Computed values

orthorhombic FePt2Ni (Cmmm, no. 65); DFT-HSE06; net magnetization 1.41 μB per atom
tetragonal Fe2Ni3Cu (P4/mmm, no. 123); WC; net magnetization 1.09 μB per atom
GdAsO4 (I41/amd); PBEsol+SOC; net magnetization 1.16 μB per atom
cubic MnCo2Sn (Fm-3m, no. 225), +2.25% shear strain between [110] and [001]; DFT (LDA); net magnetization 1.25 μB per atom; vs observed: unstrained MnCo2Sn (Fm-3m): saturation moment per atom = 1.27 μB (saturation magnetisation)
cubic CrMo (Fd-3m, no. 227), on the lattice of VMo; DFT-PBEsol; net magnetization 0.00 μB per atom
tetragonal Ti3Pd2Zn (P4mm, no. 99); DFT-PBEsol; net magnetization 0.08 μB per atom
CuNiGe3O8 (Cm); DFT-HSE06; net magnetization 0.23 μB per atom
monoclinic Ca2CoPt3 (C2/m, no. 12); DFT (LDA); net magnetization 0.00 μB per atom
tetragonal Co2MnAl (P4/mmm, no. 123); DFT-r2SCAN; net magnetization 1.02 μB per atom; vs observed: Co2MnAl (Fm-3m): saturation moment per atom = 1.002 μB (polycrystal, 4.2 K, magnetisation at 70 kOe)
tetragonal Co2Pt2IrAl (P4mm, no. 99), on the lattice of Co2Pt2NiAl; OFR2; net magnetization 0.56 μB per atom
MgNiO2 (I41/amd), +1% biaxial strain in the (001) plane; DFT-HSE06 (remark: not the ground state); net magnetization 0.50 μB per atom
rhombohedral MnHfF6 (R-3, no. 148); r2SCAN+rVV10 (remark: doubtful: it relaxed to a cell whose proportions differ from the given one's by over 8%); net magnetization 0.62 μB per atom
orthorhombic WCo2 (Immm, no. 71); rev-vdW-DF2; net magnetization 0.23 μB per atom
MoCd4 (Im-3m); DFT-HSE06; net magnetization 0.80 μB per atom
hexagonal MnN (P-62m, no. 189); TPSS; net magnetization 1.15 μB per atom
Sc2Mn3Sn (C2/m); HISS; net magnetization 1.88 μB per atom
orthorhombic Co5Si (Cmmm, no. 65); DFT-r2SCAN; net magnetization 1.39 μB per atom
cubic CoNi3Mn4 (Im-3m, no. 229); mBEEF; net magnetization 2.38 μB per atom
cubic FeZn (Pm-3m, no. 221); WC+SOC; net magnetization 1.11 μB per atom
Ni5Al (Cmmm); DFT-r2SCAN; net magnetization 0.37 μB per atom
orthorhombic Mn3CoRu5Bi3 (Imm2, no. 44); DFT-r2SCAN; net magnetization 1.12 μB per atom
hexagonal InFeO3 (P63/mmc); DFT-HSE06 (remark: not the ground state); net magnetization 1.00 μB per atom
monoclinic CoPt2Ni (P2/m, no. 10), +2.4% biaxial strain in the (001) plane; DFT-HSE06; net magnetization 0.88 μB per atom
tetragonal Sc3CoIn2 (P4/mmm, no. 123), +2.4% biaxial strain in the (110) plane; DFT (LDA); net magnetization 0.02 μB per atom
Gd2MnCo2 (Immm); MS-B86bl; net magnetization 2.13 μB per atom
trigonal Ru2Al (P-3m1, no. 164), on the lattice of Cu2Al; DFT (LDA); net magnetization 0.12 μB per atom
rhombohedral LaFeO3, -2% uniaxial strain along [0001]; r2SCAN-L; net magnetization 0.79 μB per atom; vs observed: unstrained LaFeO3 (orthorhombic perovskite, Pnma): saturation moment per atom = 0.0088 μB (single crystal, in a saturating field, weak ferromagnetic moment of canted antiferromagnet, bulk)
cubic MnIrCoSi (F-43m, no. 216), at 12 GPa; WC; net magnetization 1.25 μB per atom
tetragonal FePd2Cu (P4/mmm, no. 123), +1.5% uniaxial strain along [001]; DFT-r2SCAN; net magnetization 0.94 μB per atom
tetragonal CoSi2 (P4/mmm, no. 123); DFT-HSE06; net magnetization 0.26 μB per atom
antiperovskite Gd3AlC, -3.6% biaxial strain in the (001) plane; DFT-r2SCAN; net magnetization 4.25 μB per atom
tetragonal VPd2Pt (P4/mmm, no. 123), -1.6% biaxial strain in the (100) plane; DFT-HSE06; net magnetization 0.36 μB per atom